Simulation summary

compound  symmetry  case  functional  remark  result  experiment
C<sub>28</sub>H<sub>22</sub>O<sub>2</sub>S<sub>4</sub>  P2<sub>1</sub>/c, monoclinic  under 1 GPa  r2SCAN+D3(BJ)  -  mean atomic volume 10 Å³/atom  C28H22O2S4 (P21/c) at ambient pressure: volume 10.96 Å³/atom (173 K, diffraction)
Na<sub>6</sub>AsPS<sub>8</sub>  Pm, monoclinic  -2% [001] uniaxial strain  DFT-r2SCAN  doubtful  m<sub>h</sub>* (harmonic average over directions) 2.626 m0  -